- MnCo [Pm-3m, no. 221]: PBE volume 12 Å^3/atom
- CrTaC2 [R-3m, no. 166], spins alternating (10-11) planes: PBE volume 10 Å^3/atom
- HfTa [P4/mmm, no. 123]: PBEsol volume 20 Å^3/atom
- Zr2V3Fe [R-3m, no. 166]: WC volume 15 Å^3/atom
- TaSbO5 [I4mm, no. 107]: optB88-vdW volume 19 Å^3/atom
- NbSiC2 [P3m1, no. 156]: MACE-MPA-0 (machine-learned potential) volume 13 Å^3/atom
- ZrSn3S8 [R-3m, no. 166], -0.75% biaxial strain in the (0001) plane: PBE volume 24 Å^3/atom
- HfTi3O8 [C2/m, no. 12], +3% biaxial strain in the (100) plane: PET-OMAD-S (machine-learned potential) volume 11 Å^3/atom
- Cu7Zn [P2/m, no. 10], -0.8% biaxial strain in the (001) plane: GFN1-xTB (tight binding) volume 15 Å^3/atom
- ZrSiO4 [I41/amd], +0.75% biaxial strain in the (001) plane: PBEsol volume 11 Å^3/atom; vs lab value: unstrained ZrSiO4 (I41/amd): volume 10.95 Å³/atom (diffraction)
- ZrTiTa4Si12 [P2, no. 3]: PET-MAD-S 1.6 (machine-learned potential) volume 15 Å^3/atom
- CoPtNi3Al3 [Pm]: PBEsol volume 12 Å^3/atom
- CoAsP [P21, no. 4]: PET-OMat-S (machine-learned potential) volume 14 Å^3/atom
- InN [P-6m2]: PBEsol volume 13 Å^3/atom; vs lab value: InN (P63mc): volume 15.39 Å³/atom (diffraction)
- Zr2TiN2O [I4/mmm]: SevenNet-l3i5 (machine-learned potential) volume 11 Å^3/atom
- HfO2 [Pbca, no. 61]: PBEsol volume 13 Å^3/atom; vs lab value: volume 11.04 Å³/atom (diffraction)